Calculated properties

LDA run on argentous oxide [Fm-3m] finished: average volume per atom = 14.5 A^3/atom [experiment: Ag2O (Pn-3m): volume 17.98 Å³/atom (diffraction)]
PBE+D3(BJ) run on VHfTaSe6 [P3m1] finished: average volume per atom = 21.4 A^3/atom
LDA run on Na2H2OSe [Pm], at 4 GPa finished: average volume per atom = 12.7 A^3/atom
PBEsol run on GeSi5 [C2/m], [001] axis strained uniaxially by -0.5% finished: average volume per atom = 20.5 A^3/atom
r2SCAN run on Mg6Se5Te [P3m1] finished: average volume per atom = 27.5 A^3/atom
PET-OMat-S (machine-learned potential) run on GeSi2O6 [C222], +1% biaxial strain in the (001) plane finished: average volume per atom = 15.0 A^3/atom
SCAN run on WGeSi [Cmcm], [100] axis strained uniaxially by +1.6% finished: average volume per atom = 14.2 A^3/atom
EAM (force field) run on Mo5Ag2 [Fmmm] finished: average volume per atom = 16.3 A^3/atom
rev-vdW-DF2 run on CsScBr2Cl [P4/mmm] finished: average volume per atom = 29.9 A^3/atom
MACE-MPA-0 (machine-learned potential) run on CaCoNiP2 [I-4m2] finished: average volume per atom = 14.1 A^3/atom
rev-vdW-DF2 run on HfSiC2 [P-6m2] finished: average volume per atom = 13.1 A^3/atom
PBE run on W3Pt2Al4 [C222] finished: average volume per atom = 15.4 A^3/atom